* AlPdZrLi (F4̄3m, no. 216): PBEsol+SOC conduction-band effective mass 1.05 m₀
* Ni3V2O8 (Cmce): r2SCAN+rVV10 atomic volume 10.4 Å³/atom; vs experiment: volume = 10.74 Å³/atom (diffraction)
* Sc₂SeI₄ (I4/mmm, no. 139): PET-OMAD-S (machine-learned potential) (remark: without LO-TO splitting) maximum zone-center phonon frequency (no LO-TO splitting) 134 cm-1
* Ni₂SrSi₂N (I4/mmm, no. 139), under uniaxial strain of +3% in the [100] direction: r²SCAN lowest ω_opt(Γ) (< 0 if imaginary) 137.1 cm-1
* WV₄Ti (F4̄3m, no. 216): r²SCAN calculated E_gap 0.00 eV
* KHTe (P2₁/m, no. 11): HSE calculated E_gap 3.38 eV
* BiAgCd (P6₃mc, no. 186): HISS calculated E_gap 0.00 eV
* PbFCl-type LaSeF (P4/nmm): PET-MAD-S 1.6 (machine-learned potential) elastic stiffness c44 31.96 GPa, νH 0.317, isotropic aggregate VP 4.462 km/s, shear sound speed (polycrystalline) 2.308 km/s, Debye temperature derived from elastic moduli 280.2 K
* Bi₂Mg₂Ca (P3̄m1, no. 164), under 2 GPa: r2SCAN-L calculated E_gap 0.99 eV
* TiSnPtS6 (R3), -1.2% biaxial strain in the (0001) plane: r2SCAN+D3(BJ) (remark: without LO-TO splitting) maximum zone-center phonon frequency (no LO-TO splitting) 345 cm-1
* V₂ScLuO₈ (I4̄m2, no. 119): GGA-PBEsol (remark: without LO-TO splitting) maximum zone-center phonon frequency (no LO-TO splitting) 924 cm-1
* InS (R3m, no. 160): BEEF-vdW atomic volume 29.2 Å³/atom; vs experiment: InS (Pnnm): volume = 23.29 Å³/atom (diffraction)
* B19 AuTi: GGA-PBEsol lowest ω_opt(Γ) (< 0 if imaginary) 77.28 cm-1
* CoB (P6₃/mmc, no. 194), same cell size and shape as IrB: r²SCAN total magnetic moment per atom 0.00 μ_B/atom
* Ru₂TaMg (Fm3̄m, no. 225): LDA density of states within about 0.2 eV of the Fermi energy 0.708 states/eV per atom, ⟨vF⟩ 4.268 10⁵ m/s
* SnPd₄ (P2/m, no. 10): revTPSS density of states within about 0.4 eV of the Fermi energy 0.541 states/eV per atom
* GaZnMg₆ (I4/mmm, no. 139): SevenNet-0 (machine-learned potential) (remark: without LO-TO splitting) maximum zone-center phonon frequency (no LO-TO splitting) 201 cm-1
* TlSnCl3 (R-3): LDA elastic stiffness c11 27.18 GPa, elastic stiffness c12 22.86 GPa, elastic stiffness c13 10.88 GPa, elastic stiffness c33 18.48 GPa, elastic stiffness c44 2.07 GPa
* MgBaTeSe (Pm, no. 6): r2SCAN+D4 (remark: doubtful) conduction-band effective mass 0.57 m₀
* SnPdMg₄ (I422, no. 97): revTPSS (remark: doubtful: it includes the strain energy of another functional's geometry) formation energy from the elements -0.29 eV/atom
* Y₆O (P3̄1m, no. 162): TPSS atomic volume 27.2 Å³/atom
* ordered GaP₀.₂As₀.₂Sb₀.₆ (R3m, no. 160): PET-OMat-S (machine-learned potential) atomic volume 26.9 Å³/atom
* CrSnInF₆ (P3, no. 143): rVV10 calculated E_gap 2.01 eV
* Ca2InSbO6 (C2/m), -1.6% biaxial strain in the (100) plane: optPBE-vdW total energy per atom referenced to zero strain 6.120 meV atom⁻¹, average in-plane normal stress (+ tensile, − compressive) -4.524 GPa